crystal; symmetry; case; method; calculated band gap [eV]; measured
cuprous iodide; -; two-dimensional structure, +3% uniaxial strain in its plane, at right angles to a shortest lattice vector; GFN1-xTB (tight binding); 5.21; -
Cd2HgS2Se; Imm2, no. 44; -; DFT-PBE; 0.35; -
rock-salt CsF; Fm-3m; +3% biaxial strain in the (001) plane, other dimensions held; DFT-r2SCAN; 5.82; unstrained CsF (Fm-3m): band gap 9.9 eV
Li6F5Br; P2/m; at 6 GPa; HSE06@PBE; 4.88; -
Cu3VSe4; P-43m; -; PBEsol+U; 1.14; -
Tl3Ga3Se4Te2; -; sheet; DFT-r2SCAN; 0.96; -
B2 CoFe; Pm-3m; -; RPBE; 0.00; CoFe (phase not stated): band gap 0 eV (metallic, no gap)
SnSi2; Imm2, no. 44; -; DFT-HSE06; 0.85; -
ordered Mg0.5Zn0.5O; I-42d, no. 122; +0.5% biaxial strain in the (100) plane; HSE06@PBE; 3.79; Mg0.5Zn0.5O (alloy): band gap 4.5 eV (film, metastable solid solution)
anhydrous zinc sulfate; F-43m, no. 216; at 1.5 GPa; HSE06@PBE; 6.66; -
Ni2Hf3Si3; Cmcm, no. 63; -; optB88-vdW; 0.00; -
TiO2-II; Pbcn; -; PBEsol0; 4.81; TiO2 (Pbcn): optical gap 3.18 eV (nanostructure, roughly, taken as an indirect gap, at an unstated temperature, by EELS and diffuse reflectance, on a nanocrystalline powder)
ordered Ga0.5Al0.5As0.875Sb0.125; Pm, no. 6; -2% uniaxial strain along [001]; HSE06@PBE; 1.22; -
WSn2SiO8; R3m, no. 160; -; LAK; 2.31; -
TiPbSr2O6; P4mm, no. 99; -; DFT-HSE06; 1.90; -
W3MoO12; P4; -3.6% biaxial strain in the (100) plane; HSE06@PBE; 2.38; -